Ti5Pd(110) slab (#123), 8.2 Å thick layer by r2SCAN meta-GGA → D(E) averaged from about 0.2 eV below to about 0.2 eV above EF 1.039 states/eV per atom
PdNiCuIn2 (P3m1), (11-20) surface, 8.6 Å film by TM (remark: doubtful: it includes the strain energy of another functional's geometry) → specific surface energy 1.35 J/m^2
PdCuSn (I4/mmm) by DFT (PBEsol) → lowest zone-center optical phonon frequency (negative if imaginary) 79.70 cm-1
HfSHBr (#160), freestanding sheet, 2 monolayers by rev-vdW-DF2 → cleavage energy 0.47 J/m^2
Mg4Ag3(100) slab (#139), 6.6 Å thick layer by r2SCAN meta-GGA → E_vac − EF 3.37 eV
Sc5Pt4Zn(101) slab (#123), 13.0 Å thick layer by r2SCAN meta-GGA → E_vac − EF 3.86 eV
Ca3Al3Si2NbO14 (P321), Pb substituting for Al, 1 in 6 by r2SCAN meta-GGA → substitutional energy 7.38 eV
ordered In0.5Ga0.5P (#1), Zn-on-Ga substitution (ZnGa) (site 2 of 2), 1 out of 8 by r2SCAN meta-GGA → substitutional energy 1.00 eV
TiAl2 (#59) by r2SCAN meta-GGA → volume 16.4 A^3/atom; vs measured: TiAl2 (Cmmm): volume = 16.09 Å³/atom (diffraction)
CsCaInBr6 (#149) by r2SCAN+D4 → volume 40.3 A^3/atom
WRhPt14 (P4/mmm), neutral Pt vacancy (site 2 of 5), 32-atom cell by HSE06 hybrid DFT → D(E) averaged from about 0.4 eV below to about 0.4 eV above EF 0.903 states/eV per atom
Sb2Se3(010) slab (#11), 6.0 Å thick layer by PET-OMat-S (machine-learned potential) → specific surface energy 0.32 J/m^2
ZrSnSiGeO8 (#119) by HSE06 hybrid DFT → density 5.429 g cm⁻³, mean nearest-neighbor separation 1.755 angstrom, a-axis length 6.627 angstrom, unit cell dimension c 6.110 angstrom, Sn–neighbour distance averaged over the 4 closest atoms 2.147 angstrom, Zr–neighbour distance averaged over the 4 closest atoms 2.095 angstrom
Mg3La3IrPd2 (#189) by vdW-DF-C09 → D(E) averaged from about 0.2 eV below to about 0.2 eV above EF 0.678 states/eV per atom
Ga7PAs6 (#8), neutral vacant Ga site (VGa) (site 6 of 7), relative to the pure elements, supercell of 42 atoms by BLYP (remark: doubtful: it includes the strain energy of another functional's geometry) → defect formation energy 2.23 eV
TiS3 (#11), Re-on-Ti substitution (ReTi), 1 out of 8 by r2SCAN+D3(BJ) → maximum local spin moment 0.188 μB
Nb6MoMn (#65) by SevenNet-0 (machine-learned potential) → volume 17.1 A^3/atom
Zn8SSe7 (P3m1) by r2SCAN meta-GGA → a-axis length 3.976 angstrom, unit cell dimension c 26.13 angstrom
Ti2W2C3 (#12) by DFT (PBEsol) → formation energy from the elements -0.61 eV per atom
CaPb2O2Cl2 (#12) by rVV10 → GH 14.01 GPa, modulus of elasticity (Hill average) 36.74 GPa, polycrystalline Poisson's ratio ν (Hill average) 0.311
SrVZnF6 (#149) by r2SCAN meta-GGA → magnetic moment 0.33 Bohr magnetons per atom
ZrTi6Ge4 (#12), Si-on-Ge substitution (SiGe) (10-fold site), 1 out of 12 by DFT (PBEsol) → D(E) averaged from about 0.4 eV below to about 0.4 eV above EF 0.943 states/eV per atom
ordered GaAs0.25Sb0.75 (#115) by HSE06 hybrid DFT → calculated maximum gap around the Fermi energy 0.692 eV, calculated occupied-unoccupied gap 0.692 eV; vs measured: GaAs0.25Sb0.75 (alloy, F-43m): band gap = 0.68 eV (polycrystal, 300 K, optical)
Ga6Te5Se, Ge-on-Ga substitution (GeGa) (site 2 of 6) in a sheet, 1 out of 18 by DFT (PBEsol) (remark: doubtful) → substitutional energy 1.15 eV
Rh3In4(0001) slab (#166), 14.5 Å thick layer by MVS → D(E) averaged from about 0.2 eV below to about 0.2 eV above EF 0.469 states/eV per atom
ordered In0.2Ga0.8As0.8Sb0.2(010) slab (#44), 8.3 Å thick layer by r2SCAN meta-GGA → electron affinity (EA) 3.88 eV
ZrNb2C3(010) slab (#71), 6.8 Å thick layer by optB88-vdW → E_vac − EF 3.71 eV
Hf2Nb3C2N3(100) slab (#12), 9.2 Å thick layer by MVS → calculated E_gap 0.00 eV
Cu6ZnGa (#187), Li-on-Ga substitution (LiGa), 1 out of 6 by r2SCAN meta-GGA → D(E) averaged from about 0.4 eV below to about 0.4 eV above EF 0.283 states/eV per atom
Pd2CuAl4 (#123), Ga-on-Al substitution (GaAl), 1 out of 16 by r2SCAN meta-GGA → a-axis length 4.217 angstrom, unit cell dimension c 5.949 angstrom, mean distance between the dopant and its 12 nearest neighbours 2.793 angstrom, relative change in volume per atom 0.046 %
Cs2PbF2Cl2(100) slab (#139), 7.3 Å thick layer by r2SCAN meta-GGA → calculated direct gap Eg,dir 4.058 eV
ordered InP0.875As0.125 (#47) by r2SCAN meta-GGA → a-axis length 3.893 angstrom, cell parameter along the b axis 7.805 angstrom, unit cell dimension c 11.05 angstrom